{"formula": "LaYAl2O6", "sg": "P4/mmm", "xc": "optB88-vdW", "conduction-band effective mass [m_e]": 0.54}
{"formula": "GaYN2", "sg": "P3m1", "xc": "GW (G0W0@PBE)", "calculated band gap E_g [eV]": 1.54}
{"formula": "Al8Ni4Th", "sg": "I4/mmm", "xc": "PET-OMat-S (machine-learned potential)", "incompressibility [GPa]": 121}
{"formula": "Mn4TbSb12", "sg": "Im-3", "xc": "DFT-PBE", "V/N [Å^3/atom]": 23.8}
{"formula": "ordered Rb0.6Na0.4Br", "sg": "I4/mmm", "xc": "r2SCAN0", "calculated E_g^dir [eV]": 6.048}
{"formula": "ordered PtSi0.5Ge0.5", "sg": "Pmc2_1", "xc": "DFT (LDA)", "remark": "doubtful: it includes the strain energy of another functional's geometry", "formation energy from the elements [eV per atom]": -0.61}
{"formula": "AlGaInSb3", "sg": "P3m1", "case": "ε_[11-20] = +1.2%, uniaxial", "xc": "MACE-MPA-0 (machine-learned potential)", "minimum optical phonon frequency ω_min at the Γ point (imaginary modes negative) [cm^-1]": 38.28}
{"formula": "Li2NF", "sg": "P-6m2", "case": "at 5 GPa", "xc": "DFT-PBEsol", "V/N [Å^3/atom]": 8.2}
{"formula": "TiTaB2", "sg": "R-3m", "xc": "rSCAN", "remark": "doubtful: it includes the strain energy of another functional's geometry", "formation energy from the elements [eV per atom]": -0.60}
{"formula": "cuprite red copper oxide", "xc": "DFT-PBEsol", "V/N [Å^3/atom]": 12.6, "measured": "volume = 12.96 Å³/atom (diffraction)"}
{"formula": "ordered NaTa0.5Nb0.5O3", "sg": "Pmm2", "xc": "DFT-PBE", "remark": "doubtful: it includes the strain energy of another functional's geometry", "formation energy from the elements [eV per atom]": -2.56}
{"formula": "rhenium nitride tetrachloride", "sg": "I4", "case": "ε_[001] = +2.4%, uniaxial", "xc": "r2SCAN+rVV10", "lattice parameter a [Å]": 8.132, "c-axis lattice parameter [Å]": 4.111, "density [g/cc]": 4.179, "mean nearest-neighbor separation [Å]": 2.085, "shortest Re nearest-neighbour distance [Å]": 1.673, "maximum first-shell Re–neighbour separation r_max [Å]": 1.673, "measured": "unstrained ReNCl4 (I4): a = 8.267, c = 4.051 Å (crystal structure determination)"}